First-principles data

SevenNet-l3i5 (machine-learned potential) run on TiZr2HfN2 (Amm2) finished: volume per atom = 15.2 A^3/atom
SevenNet-0 (machine-learned potential) run on Nb2Ta2HfN5 (I4mm) finished: volume per atom = 11.1 A^3/atom
SevenNet-l3i5 (machine-learned potential) run on VScSi2S2 (P4mm) finished: volume per atom = 16.2 A^3/atom
r2SCAN+rVV10 run on Ta2WCN2 (Amm2) finished: volume per atom = 11.4 A^3/atom
MACE-MPA-0 (machine-learned potential) run on NaCl-type BiLu finished: volume per atom = 29.9 A^3/atom
r²SCAN run on Ti3MoSi8 (Amm2) finished: volume per atom = 14.1 A^3/atom
SevenNet-0 (machine-learned potential) run on SnO2 (I4/m) finished: volume per atom = 14.2 A^3/atom [experiment: SnO2 (P42/mnm): volume 11.97 Å³/atom (diffraction)]
PET-OMat-S (machine-learned potential) run on B1 TiC finished: volume per atom = 10.2 A^3/atom [experiment: volume 10.13 Å³/atom (diffraction)]
LDA run on SnRu2PbO6 (R3) finished: volume per atom = 11.0 A^3/atom
PBEsol run on Ti2WZrC4 (R-3m) finished: volume per atom = 10.7 A^3/atom
PBEsol run on Sn2ZnMgO6 (R3), +1% biaxial strain in the (0001) plane finished: volume per atom = 11.5 A^3/atom
r²SCAN run on LaIr3Si2 (P6/mmm), -2% biaxial strain in the (0001) plane finished: volume per atom = 16.4 A^3/atom
SevenNet-0 (machine-learned potential) run on CoBiO3 (P4mm), at 6 GPa finished: volume per atom = 10.9 A^3/atom
PBEsol run on CdPbSSe (R3m), at 2 GPa finished: volume per atom = 23.2 A^3/atom
r²SCAN run on Co3NiSi8 (Cmmm), -1% uniaxial strain along [010] finished: volume per atom = 12.5 A^3/atom
SevenNet-0 (machine-learned potential) run on ReWO6 (P4/mmm) finished: volume per atom = 14.0 A^3/atom
PBEsol run on CrNbSi (P3m1) finished: volume per atom = 14.6 A^3/atom
PBE+D3(BJ) run on ReWS3Se (P3m1) finished: volume per atom = 17.7 A^3/atom
PET-MAD-S 1.6+D3(BJ) (machine-learned potential) run on Ga4TeSe2S (P3m1) finished: volume per atom = 24.9 A^3/atom
PBEsol run on CoMnEuAs2 (I-4m2), -1.2% uniaxial strain along [110] finished: volume per atom = 16.2 A^3/atom
PBE run on Fe4GeSi3 (R3), -2% biaxial strain in the (0001) plane finished: volume per atom = 11.1 A^3/atom
r2SCAN+D3(BJ) run on TaAlSe4 (P-6m2) finished: volume per atom = 22.1 A^3/atom
PBEsol run on TaVSi4 (Amm2) finished: volume per atom = 13.8 A^3/atom
PBE+D3(BJ) run on InOBr (Pmmn) finished: volume per atom = 21.7 A^3/atom
PBE run on TiO2 (P42/nmc) finished: volume per atom = 10.2 A^3/atom [experiment: TiO2 (P42/mnm): volume 10.41 Å³/atom (diffraction)]
PBEsol run on IrCuAl4 (P4/mmm) finished: volume per atom = 16.6 A^3/atom
SevenNet-0 (machine-learned potential) run on InAlAsSb (P3m1), -0.75% biaxial strain in the (10-10) plane finished: volume per atom = 29.7 A^3/atom
PBE run on NiGeAs (F-43m) finished: volume per atom = 16.7 A^3/atom
PET-OMat-S (machine-learned potential) run on L10 FeNi, at 10 GPa finished: volume per atom = 10.1 A^3/atom [experiment: FeNi (P4/mmm) at ambient pressure: volume 11.49 Å³/atom (diffraction)]
SevenNet-l3i5+D3(BJ) (machine-learned potential) run on In2SeS (P-6m2) finished: volume per atom = 28.1 A^3/atom
SCAN run on CoFe3B4 (Imm2) finished: volume per atom = 7.8 A^3/atom
MACE-MPA-0 (machine-learned potential) run on Pb2LaNaO6 (Amm2) finished: volume per atom = 15.6 A^3/atom